According to PET-OMAD-S (machine-learned potential), ReO3-type tungsten(VI) oxide ((001)-plane biaxial strain: +2%) has an elastic strain energy of 20.89 meV atom⁻¹ and a mean in-plane stress σ_∥ (positive = tensile) of 11.52 GPa.
According to DFT-PBE, soda ash (Na₂CO₃) (C2/m) ((001)-plane biaxial strain: -1.2%) has a computed band gap of 3.9 eV.
At the optB88-vdW level, Ge2Sc4Se3Te5 (R3m) shows a computed band gap of 0.0 eV.
At the DFT-PBE level, MnO₂Zn (Pmc2₁) ((001)-plane biaxial strain: -1%) shows an a-axis lattice constant of 3.303 Å, a lattice parameter b of 5.731 Å, a cell length c of 5.451 Å, a ρ_calc of 4.902 g cm⁻³, a ⟨d_NN⟩ of 2.016 Å and a shortest O–X distance (X in the first shell) of 2.002 Å.
According to DFT-r2SCAN, C₂SiZr (R3m) ([0001] axis strained uniaxially by +0.75%) has a lowest optical phonon frequency at Γ (imaginary shown as negative) of 143.4 cm-1, an average high-frequency dielectric constant of 12.46 and a mean long-wavelength refractive index of 3.530.
According to DFT-PBEsol, Cl₁₀CoCs₆Zn (I4̄2m) (3 GPa) has a maximum local spin moment of 2.286 Bohr magnetons.
At the DFT-PBEsol level, TaNO (C2/m) (+1.5% uniaxial strain along [010]) shows an elastic strain energy of 2.787 meV atom⁻¹ and a tension-positive uniaxial stress of 4.614 GPa.
At the PET-OMAD-S (machine-learned potential) level, O₉Pb₃Ti₂Zr (Cmm2) (5 GPa) (remark: without LO-TO splitting) shows a highest-frequency Γ mode without LO–TO splitting of 769 cm-1.
At the GW (G₀W₀@PBE) level, SSeZr (P3m1) shows a computed band gap of 1.1 eV. In the lab, SSeZr (alloy, P-3m1) shows a band gap of 1.32 eV (optical absorption).
According to r²SCAN+D3(BJ), Ga₃InTe₄ (P3m1) has a computed band gap of 0.3 eV.
According to PET-OMAD-S (machine-learned potential), an ultrathin sheet of MoSSe has a formation enthalpy of -0.8 eV atom⁻¹.
According to PET-OMat-S (machine-learned potential), Co₇Mn (P4/mmm) has a formation enthalpy of 0.0 eV atom⁻¹.
At the DFT-PBEsol level, AgC₆ (P6/mmm) (remark: doubtful) shows a ρ_calc of 3.194 g cm⁻³ and a cell length c of 5.983 Å.
According to DFT-PBE, LiInO2 (I41/amd) (remark: without LO-TO splitting) has a highest-frequency Γ mode without LO–TO splitting of 525 cm-1.
According to MS2, L12 Pt₃Sn has a density of states N(E) averaged over approximately E_F ± 0.2 eV of 0.306 states/eV per atom and an avg. Fermi velocity v_F of 3.167 10⁵ m/s.
At the TPSS level, In4GaAlAs5P (Cm) (remark: doubtful: so small a gap may close between the k-points) shows a computed band gap of 0.1 eV.